Simulation summary

| Compound | Symmetry | System | Theory | Remark | Enthalpy of formation [eV atom⁻¹] | experiment |
|---|---|---|---|---|---|---|
| AgGaCl2Br2 | C2/m | - | rev-vdW-DF2 | - | -0.88 | - |
| β-GaAlO3 | C2/m, monoclinic | - | PBE | - | -2.43 | - |
| BiSbTe2 | P3m1, trigonal | - | PBE+D3 | doubtful: it includes the strain energy of another functional's geometry | -0.12 | - |
| La2CoAlO6 | P4/mmm, tetragonal | - | r²SCAN | doubtful: it includes the strain energy of another functional's geometry | -3.13 | - |
| Ruddlesden–Popper Li2SrTa2O7 | I4/mmm, tetragonal | - | r²SCAN | - | -3.08 | - |
| HfTiO4 | P-3m1 | - | PBE+D3(BJ) | - | -3.01 | HfTiO4 (orthorhombic alpha-PbO2 type, disordered, Pbcn): formation enthalpy -2034 kJ/mol, or -3.513 eV/atom (powder, 298 K, oxide-melt solution calorimetry with tabulated oxide enthalpies) |
| TiZrS3Se | P3m1, trigonal | - | PET-OMAD-S (machine-learned potential) | doubtful: it includes the strain energy of another functional's geometry | -1.40 | - |
| GaSe | - | isolated sheet | PBEsol | - | -0.54 | - |
| Li2CoMnO4 | I-4m2 | - | PW91 | - | -1.73 | - |
| BaSrHf2O6 | P4/mmm, tetragonal | - | PBEsol | doubtful | -3.39 | - |
| AlBN2 | Amm2 | - | LDA | - | -1.12 | - |
| ordered Zr0.25Hf0.75C | R-3m, rhombohedral | - | PBE | - | -0.99 | - |
| In2B5P7 | R3m, rhombohedral | - | PBEsol | - | -0.12 | - |
| Sc2MnGeTe5 | P3m1, trigonal | - | rev-vdW-DF2 | - | -0.67 | - |
| PbBeS2 | R-3m, rhombohedral | - | MACE-MPA-0 (machine-learned potential) | - | -0.35 | - |
| Sc2V2CoCu | P4/mmm, tetragonal | - | PBEsol | - | -0.01 | - |
| Ba3NiGe5O14 | P321, trigonal | - | PBE+U | - | -2.45 | - |
| YHg | Pm-3m, cubic | - | LDA | - | -0.69 | - |
| SrCo4O7 | C2/c, monoclinic | - | PBE+U | - | -1.62 | - |
| Ta2NbC3 | C2/c, monoclinic | - | PBEsol | doubtful: it includes the strain energy of another functional's geometry | -0.63 | - |
| TiSiC2 | P3m1, trigonal | P3m1 atomic arrangement with 12% mixed pairs | PBEsol | doubtful: it includes the strain energy of another functional's geometry | -0.17 | - |
| KBiS2 | R-3m | - | LDA | - | -0.92 | - |
| ordered In0.5Ga0.5Sb | P3m1, trigonal | - | PBEsol | doubtful: it includes the strain energy of another functional's geometry | -0.08 | - |
| corundum-type Ti2O3 | - | - | PBE | - | -2.89 | formation enthalpy -1520.9 kJ/mol (β, 298 K) |